First-principles data

Within PBEsol, CeCoFeP$_{2}$(1 0 0) (I$\bar{4}$m2) (3.7 Å slab) (remark: doubtful) is found to have a density of states N(E) averaged over approximately E$_{F}$ ± 0.2 eV of 1.219 states/eV per atom. α-GaHO$_{2}$(0 1 0) (Pnma) (4.5 Å slab) was studied in PBE, where its electron affinity χ equals 5.57 eV. Within PBE+D3(BJ), a free-standing 2D crystal of S$_{10}$Sn$_{4}$Ti (C2/m) (1 ML) is found to have a cleaving energy of 0.35 J/m^2. Within PBEsol, a free-standing 2D crystal of Cd$_{3}$MgO$_{8}$Sn$_{4}$ is found to have a formation enthalpy of -1.13 eV/atom. Within PW91, the (100) surface of YSc2InN4 (I-4m2) (11.6 Å film) (remark: doubtful: it includes the strain energy of another functional's geometry) is found to have a surface formation energy of 0.95 J/m^2. ordered Ga$_{0.8}$Al$_{0.2}$As(0 1 0) (Cm) (8.2 Å slab) was studied in HSE06@PBE, where its calculated E$_{g}$^dir equals 1.843 eV. As measured, Ga0.8Al0.2As (alloy, F-43m) has a band gap of 1.7 eV (film, host layers of quantum well solar cell). Within HSE06, Sn substituting for In (4-fold site) in In2CS (P3m1) (under +1% of biaxial strain in the (0001) plane (on the ordered crystal's own axes), 25% Sn) (remark: doubtful: the moment doesn't fit the electron count, so bands are partly filled on this k-mesh) is found to have a calculated HOMO-LUMO energy gap ΔE$_{HL}$ of 0.000 eV, a total spin moment per cell of 0.613 Bohr magnetons and a largest atomic spin magnetic moment of 0.147 Bohr magnetons. Within SCAN, a neutral germanium vacancy defect (site 2 of 3) in ordered Ge$_{0.375}$Si$_{0.625}$ (P3m1) (32-atom simulation cell, Si-rich chemical potentials) (remark: doubtful: it includes the strain energy of another functional's geometry) is found to have a formation energy E$_{f}$ of 3.97 eV. Neutral boron in an interstitial position in Co$_{2}$NiSi$_{5}$Ti (Imm2) (calculated in a cell of 36 atoms) was studied in PBEsol, where its density of states N(E) averaged over approximately E$_{F}$ ± 0.4 eV equals 0.371 states/eV per atom. Within LDA, trigonal lithium niobate(11$\bar{2}$0) (10.1 Å slab) is found to have a calculated energy gap of 3.11 eV. In experiments on bulk LiNbO3 (trigonal, R3c), the band gap is 4.0 eV. Within r²SCAN, Pb$_{3}$Sr (Pm$\bar{3}$m) is found to have a lattice constant a of 5.006 Å, a density ρ of 9.389 g cm⁻³, a mean NN distance of 3.540 Å and an average nearest-neighbor distance around Sr (CN = 12) of 3.540 Å. Within PBEsol+D3, neutral interstitial magnesium in CdMgO$_{4}$Zn$_{2}$ (Pm) (32-atom cell, chemical potentials of the pure elements) (remark: doubtful: it includes the strain energy of another functional's geometry) is found to have a formation energy E$_{f}$ of -1.59 eV. rock-salt zirconium nitride(0 0 1) (Fm$\bar{3}$m) (6.8 Å slab) was studied in LDA, where its density of states N(E) averaged over approximately E$_{F}$ ± 0.2 eV equals 0.335 states/eV per atom. Gold substituting for nickel in CaF2-type nickel disilicide (substitution level 1/8) was studied in SCAN (remark: doubtful: it includes the strain energy of another functional's geometry), where its substitutional energy equals 2.12 eV. Within WC, the (10-10) surface of LuSc2N3 (P-3m1) (11.2 Å film) is found to have an electron affinity χ of 3.59 eV. Y3HoN4 (Pm-3m) was studied in AM05+U (remark: doubtful: it includes the strain energy of another functional's geometry), where its HoN–YN mixing energy (Fm$\bar{3}$m endmembers as reference) equals 202.1 meV per atom. molybdenum tetraboride(1 1 0) (Immm) (5.1 Å slab) was studied in LDA (remark: doubtful: it includes the strain energy of another functional's geometry), where its surface formation energy equals 2.36 J/m^2. ordered Ge$_{0.5}$Si$_{0.5}$O$_{2}$(0 0 1) (P$\bar{4}$2$_{1}$m) (5.6 Å slab) was studied in HSE06, where its electron affinity χ equals 4.66 eV. Within PET-OMAD-S+D3(BJ) (machine-learned potential), GaInSeTe (R3m) is found to have a minimum optical phonon frequency ω$_{min}$ at the Γ point (imaginary modes negative) of 12.89 cm^-1. Within PBEsol, AlCu(1 1 0) (P4/mmm) (4.0 Å slab) is found to have a surface formation energy of 1.40 J/m^2. Within PBE, zinc-blende tin carbide is found to have a highest Γ-point phonon frequency of the simulation cell of 614.3 cm^-1. ordered Cd$_{0.5}$Hg$_{0.5}$Te(11$\bar{2}$0) (R3m) (4.7 Å slab) was studied in LDA, where its electron affinity χ equals 3.41 eV. Within PBE, fluorine substituting for oxygen (site 1 of 6) in I$_{2}$MgO$_{6}$ (P2$_{1}$) (x_F = 4.17%) is found to have a total spin moment per cell of 1 Bohr magnetons. Nitrogen substituting for oxygen (site 3 of 6) in MgO$_{3}$Zn$_{2}$ (P3m1) (x_N = 5.56%) was studied in PBE, where its lattice constant a equals 3.295 Å, its c-axis length equals 15.82 Å, its mean distance between the dopant and its 4 nearest neighbours equals 2.022 Å and its lattice volume change on a per-atom basis equals 0.580 %. Within HSE06, a free-standing 2D crystal of PtSe$_{4}$Sn (C2/m) (1 ML) is found to have a valence band maximum below the vacuum level of 6.07 eV. Within PBE, KS$_{2}$Sb(0 0 1) (C2/c) (8.9 Å slab) is found to have a calculated energy gap of 1.47 eV. Measurements on bulk KS2Sb (C2/c) find a band gap of 1.67 eV (polycrystal, 300 K, database entry flagged as not calculated). Within PBE, ordered LiCl$_{0.75}$I$_{0.25}$ (R$\bar{3}$m) is found to have a cell volume per atom of 19.6 A^3/atom. A (010) surface slab of ordered Mg$_{0.5}$Zn$_{0.5}$O (~11 Å slab cut parallel to the {10-10} planes of the hexagonal parent structure) was studied in HSE06@PBE, where its calculated E$_{g}$^dir equals 3.494 eV. Within r²SCAN, CsGeBrCl2 (Cm) is found to have a density ρ of 3.520 g cm⁻³, a mean NN distance of 2.705 Å, a lattice constant a of 7.769 Å, a unit-cell edge length b of 7.703 Å, a c-axis length of 5.619 Å and a conventional-cell β of 91.05 °. Within r²SCAN, Al$_{3}$CoTaTi (Amm2) is found to have a density of states N(E) averaged over approximately E$_{F}$ ± 0.2 eV of 0.400 states/eV per atom. CuNiTi(1 1 0) (I4mm) (4.3 Å slab) was studied in LDA, where its surface formation energy equals 2.08 J/m^2. A neutral Cr vacancy in HfNbCrN3 (P3m1) (24-atom cell) was studied in r²SCAN, where its density of states N(E) averaged over approximately E$_{F}$ ± 0.4 eV equals 0.200 states/eV per atom.